V3Hf4Ga in Pmmm; PBEsol; volume: 17.5 Å³/atom
orthorhombic Ag₂PdO₂ in Immm, biaxial ε∥ = -1%, (010) plane; PBEsol; volume: 13.1 Å³/atom; vs expt.: unstrained Ag2PdO2 (Immm): volume = 13.56 Å³/atom (diffraction)
monoclinic K₄AuI₂Cl in P2/m; BEEF-vdW (remark: doubtful: it includes the strain energy of another functional's geometry); energy relative to the P-1 order: -4.639 meV/atom
HfTi7O16 in P1, -2% uniaxial strain along [001]; r2SCAN; lattice constant a: 5.234 Å; lattice constant b: 5.531 Å; lattice constant c: 9.095 Å; density: 4.853 g/cm³; mean distance to the nearest neighbour: 1.897 Å; shortest distance from Ti to its first shell of neighbours: 1.852 Å